formula	symmetry	system	experiment	method	remark	result
Ag2Ga2SSe3	C2, no. 5	ε_biax = +1.6% in the (001) plane	-	SevenNet-0 (machine-learned potential)	-	volume 25 Å³ per atom
GeSe	P21/m	on the lattice of GeS	unstrained GeSe (Pnma): band gap 1.0 eV (single crystal, optical absorption)	rVV10	-	theoretical band gap 0.0 eV
In2AlAs3	P6_3mc, no. 186	-	-	r²SCAN	-	lowest optical phonon at the zone centre (negative if imaginary) 31.04 cm⁻¹; mean lattice thermal conductivity at 300 K 18.77 W/(m K); lattice thermal conductivity across the c axis at 300 K 21.30 W/(m K); lattice thermal conductivity along the c axis at 300 K 13.70 W/(m K); mean lattice thermal conductivity at 300 K with a single isotope of each element 18.79 W/(m K)
Zn2SnSiAs2P2	P1	-	-	LDA	-	electron effective mass 0.08 electron masses
Ni8Sn	I4/mmm, no. 139	ε_biax = +3% in the (001) plane	-	HSE03	doubtful: the cell isn't fully relaxed	theoretical band gap 0.0 eV
cubic titanium disulphide	-	+4.5% shear, axes [110] and [001]	-	GFN1-xTB (tight binding)	-	energy relative to the unstrained cell 3.007 meV/atom; shear stress 1.132 GPa
Sr2Zn2GeSn	P-6m2, no. 187	-	-	PET-OMat-S (machine-learned potential)	-	lowest optical phonon at the zone centre (negative if imaginary) 38.80 cm⁻¹
Sr2AuP	R-3m	-	-	WC	doubtful: it relaxed to a cell whose proportions differ from the given one's by over 8%	formation energy -0.8 eV per atom
MgCdZnS3	Cm, no. 8	-	-	HSE06	-	volume 23 Å³ per atom
HgBeZn2S2Se2	P2, no. 3	+3% shear, axes [001] and [010]	-	HSE06	-	theoretical smallest direct gap 2.072 eV; energy relative to the unstrained cell 2.456 meV/atom; shear stress 1.233 GPa
Cs3RbTe2	P-4m2, no. 115	-	-	r2SCAN+D3(BJ)	-	volume 57 Å³ per atom
La2SeSPo	Cm, no. 8	-	-	r²SCAN	-	volume 33 Å³ per atom
W2IrCo	I4/mmm, no. 139	-	-	r²SCAN	-	lowest optical phonon at the zone centre (negative if imaginary) 134.8 cm⁻¹
FeRh3Al2	P4/mmm	-	-	GGA-PBEsol	-	volume 13 Å³ per atom
MgHgSn2As2P2	C2, no. 5	-	-	LDA	-	energy of mixing from MgHgSn2As4 and MgHgSn2P4 in the I-4 structure 2.672 meV/atom
Ta3Sb	Pm-3m, no. 221	-	-	BEEF-vdW	-	Drude plasma energy (mean over directions) 2.370 eV; resistivity times mean free path, ρλ (mean over directions) 40.07 10⁻¹⁶ Ω m²
ZrFeRhGa	F-43m, no. 216	-	-	SCAN	-	volume 15 Å³ per atom
HgAlSI	P3m1	-	-	SOGGA	doubtful	long-wavelength refractive index (mean over directions) 2.545
TiV2CN2	Cm, no. 8	-	-	SevenNet-l3i5 (machine-learned potential)	without LO-TO splitting	highest zone-center phonon 688 cm⁻¹
lithium strontium orthosilicate	I-42m, no. 121	-	-	HSE06	-	lattice constant a 5.161 Å; lattice constant c 6.702 Å; density 3.601 g/cm³; mean distance to the nearest neighbour 1.844 Å
CrAl	Pm-3m, no. 221	-	-	GGA-PBEsol	not the ground state; without LO-TO splitting	highest zone-center phonon 332 cm⁻¹
ScPdAgZn	Imm2	-	-	GGA-PBEsol	-	density of states within about 0.4 eV of the Fermi level 0.541 states/eV per atom
TaCu	Pnma, no. 62	at the lattice parameters of TaIr	-	LDA	-	density of states within about 0.2 eV of the Fermi level 0.930 states/eV per atom
HfZr3N4	Pmmm, no. 47	-	-	SOGGA11	-	density of states within about 0.2 eV of the Fermi level 0.309 states/eV per atom; shear modulus (Hill average) 176.2 GPa; Young's modulus (Hill average) 433.2 GPa; Poisson's ratio (Hill average) 0.230; longitudinal speed of sound in a polycrystal 7.479 km/s; transverse speed of sound in a polycrystal 4.431 km/s